{"formula": "PbSiGe2", "sg": "P-4m2", "case": "+0.5% uniaxial strain along [110]", "xc": "PW91", "calculated electronic band gap [eV]": 0.00}
{"formula": "GaAl2BN4", "sg": "Pmm2", "xc": "HSE06@PBE", "calculated electronic band gap [eV]": 3.22}
{"formula": "wurtzite InSb", "sg": "P63mc", "xc": "mBJ", "calculated electronic band gap [eV]": 0.17, "experimental value": "InSb (F-43m): band gap 0.16 eV"}
{"formula": "WMoO6", "sg": "P4/nmm", "case": "+1% biaxial strain in the (110) plane, other dimensions held", "xc": "HSE06@PBE", "calculated electronic band gap [eV]": 1.39}